{"formula": "DyCuGe", "sg": "P63mc, No. 186", "xc": "MS2", "longitudinal sound velocity [km/s]": 4.51, "v_T [km/s]": 2.66, "T_D [K]": 331}
{"formula": "LaPO4", "sg": "P21/c", "xc": "DFT-HSE06", "theoretical band-gap energy [eV]": 7.49, "expt.": "band gap 8.7 eV"}
{"formula": "alpha-ZrW2O8", "xc": "r2SCANh", "compression modulus [GPa]": 102, "expt.": "bulk modulus 104.3 GPa (0 K, resonant ultrasound)"}
{"formula": "Cr2(SO4)3", "sg": "R-3", "xc": "PBE+U", "spin magnetic moment μ_S on the chromium atom [μ_B]": 2.46}
{"formula": "fluorite-type SrCl2", "xc": "r2SCAN+rVV10", "formation energy per atom [eV per atom]": -2.92, "expt.": "formation enthalpy -828 kJ/mol (standard enthalpy, from Born-Haber cycle data)"}
{"formula": "santarosaite (CuB2O4)", "xc": "DFT-r2SCAN", "volume [Å³/atom]": 8.8, "expt.": "volume 8.90 Å³/atom (diffraction)"}
{"formula": "γ-CuBr", "case": "at the r2SCAN geometry", "xc": "DFT-HSE06", "theoretical min. direct gap [eV]": 2.20, "expt.": "band gap 2.94 eV (298 K)"}
{"formula": "monticellite (CaMgSiO4)", "sg": "Pnma, No. 62", "xc": "BEEF-vdW", "compression modulus [GPa]": 97, "expt.": "bulk modulus 113 GPa (monticellite, single crystal, pressure derivative assumed 4, static compression XRD)"}